Q: What does HSEsol give for Cs3Ag2SnAs3 (space group P-62m)?
A: The magnetic moment per atom is 0.00 μ_B/atom.

Q: What does DFT-PBE give for Li6CuO2(O2)4 (space group Cm)?
A: The magnetic moment per atom is 0.06 μ_B/atom.

Task: estimate the DFT-PBE result for cubic Laves phase CaPd2.
Answer: ΔHf -0.70 eV/atom

Q: What does r2SCAN+rVV10 give for RbCoBr3 (space group P63/mmc)?
A: The largest local moment is 2.52 μB, the Js is 0.00 T and the FM stabilisation energy against the most favourable competing order is -83 meV per magnetic atom.
As measured, RbCoBr3 (phase not stated) has an ordered moment of 3.4 μB (for Co).

Task: estimate the r2SCAN+rVV10 result for Pm2Ac3AsS3 (space group P3m1).
Answer: mean atomic volume 29.4 Å3/atom

Task: estimate the r2SCAN+rVV10 result for HBr3 (space group P-1).
Answer: volumetric mass density 3.77 g cm⁻³ and atomization energy per atom 1.81 eV/atom

Q: What does DFT-r2SCAN give for PbCl2-type ZrSb2?
A: The magnetic moment per atom is 0.00 μ_B/atom.

Task: estimate the DFT-r2SCAN result for Fe2GeN3 (space group C222_1).
Answer: ΔHf -0.12 eV/atom

Q: What does DFT-HSE06 give for Ge2Si2BiAs5 (space group P-3m1)?
A: The calculated energy band gap is 0.17 eV.

Task: estimate the DFT-HSE06 result for Y3GaS6 (space group Cmc2_1).
Answer: calculated minimum direct band gap 3.11 eV
As measured, it has a band gap of 2.88 eV (powder, optical absorption edge).

Task: estimate the DFT-PBE result for BaHgGeSe4 (space group I-4).
Answer: ΔHf -0.82 eV/atom

Q: What does DFT-r2SCAN give for CsLuF4 (space group Cmme)?
A: The ΔHf is -3.90 eV/atom.

Q: What does DFT-HSE06 give for BaWO4 (space group P4/nbm)?
A: The calculated energy band gap is 5.65 eV.

Q: What does DFT-PBE give for K3CrS4 (space group Fmm2)?
A: The mean atomic volume is 28.6 Å3/atom.

Task: estimate the DFT-PBE result for ZrOF2 (space group Imma).
Answer: volumetric mass density 4.47 g cm⁻³, formation energy ΔEcp relative to the most competing phases 24 meV per atom and atomization energy per atom 6.48 eV/atom

Q: What does r2SCAN+rVV10 give for NiO2 (space group R-3m)?
A: The volumetric mass density is 5.17 g cm⁻³ and the atomization energy per atom is 4.46 eV/atom.